Sr5Sn2As6 [No. 55]
functional: r2SCAN+rVV10, at 300 K with vibrations
r2SCAN volume at 300 K including vibrational effects: 29.13 A^3/atom
experiment: volume = 28.80 Å³/atom (150 K, diffraction)

Pt2Sc2O7 [No. 227]
functional: r2SCAN, at 300 K with vibrations
r2SCAN volume at 300 K including vibrational effects: 11.01 A^3/atom

Ruddlesden-Popper Ba2SnO4 [I4/mmm]
functional: r2SCAN, at 300 K with vibrations
r2SCAN volume at 300 K including vibrational effects: 16.65 A^3/atom
experiment: volume = 16.17 Å³/atom (diffraction)

Zr3Cu4Si4 [No. 71]
functional: r2SCAN, at 300 K with vibrations
r2SCAN volume at 300 K including vibrational effects: 15.02 A^3/atom

CrB-type zirconium monosilicide
functional: r2SCAN, at 300 K with vibrations
r2SCAN volume at 300 K including vibrational effects: 17.77 A^3/atom
experiment: volume = 17.49 Å³/atom (diffraction)

Hf3SnO8 [No. 1]
functional: r2SCAN, at 300 K with vibrations
r2SCAN volume at 300 K including vibrational effects: 11.75 A^3/atom

tavorite vanadium fluorophosphate
functional: r2SCAN+rVV10, at 300 K with vibrations
r2SCAN volume at 300 K including vibrational effects: 11.42 A^3/atom

pyrochlore Tm2Mn2O7
functional: r2SCAN, at 300 K with vibrations
r2SCAN volume at 300 K including vibrational effects: 10.81 A^3/atom

Heusler Co2ZrAl
functional: r2SCAN, at 300 K with vibrations
r2SCAN volume at 300 K including vibrational effects: 14.18 A^3/atom

CuAg8 [No. 139]
functional: r2SCAN, at 300 K with vibrations
r2SCAN volume at 300 K including vibrational effects: 16.97 A^3/atom

Y2ZrN3 [No. 164]
functional: r2SCAN, at 300 K with vibrations
r2SCAN volume at 300 K including vibrational effects: 13.74 A^3/atom

Cu2BeGeSe4 [No. 82]
functional: r2SCAN, at 300 K with vibrations
r2SCAN volume at 300 K including vibrational effects: 20.49 A^3/atom

ZrNbFe4 [No. 216]
functional: r2SCAN, at 300 K with vibrations
r2SCAN volume at 300 K including vibrational effects: 14.41 A^3/atom

Sc4TiS8 [No. 166]
functional: r2SCAN, at 300 K with vibrations
r2SCAN volume at 300 K including vibrational effects: 20.94 A^3/atom

MgNb2O6 [Pbcn]
functional: r2SCAN, at 300 K with vibrations
r2SCAN volume at 300 K including vibrational effects: 11.47 A^3/atom
experiment: volume = 11.31 Å³/atom (diffraction)

LaMg2P2 [P-3m1]
functional: r2SCAN, at 300 K with vibrations
r2SCAN volume at 300 K including vibrational effects: 22.61 A^3/atom

ZnSnAsP [No. 24]
functional: r2SCAN, at 300 K with vibrations
r2SCAN volume at 300 K including vibrational effects: 24.07 A^3/atom

Pd2Zn [Pnma]
functional: r2SCAN, at 300 K with vibrations
r2SCAN volume at 300 K including vibrational effects: 14.52 A^3/atom

B2 FeCo [Pm-3m]
functional: r2SCAN, at 300 K with vibrations
r2SCAN volume at 300 K including vibrational effects: 11.53 A^3/atom
experiment: volume = 11.66 Å³/atom (diffraction)

MAX-phase Ta2GaC
functional: r2SCAN, at 300 K with vibrations
r2SCAN volume at 300 K including vibrational effects: 14.28 A^3/atom

MgTi3N4 [No. 65]
functional: r2SCAN, at 300 K with vibrations
r2SCAN volume at 300 K including vibrational effects: 9.66 A^3/atom

Ti8SnSi7 [No. 2]
functional: r2SCAN, at 300 K with vibrations
r2SCAN volume at 300 K including vibrational effects: 15.58 A^3/atom

VCo2Ni [No. 166]
functional: r2SCAN, at 300 K with vibrations
r2SCAN volume at 300 K including vibrational effects: 10.99 A^3/atom

UCoNi [No. 74]
functional: r2SCAN, at 300 K with vibrations
r2SCAN volume at 300 K including vibrational effects: 14.27 A^3/atom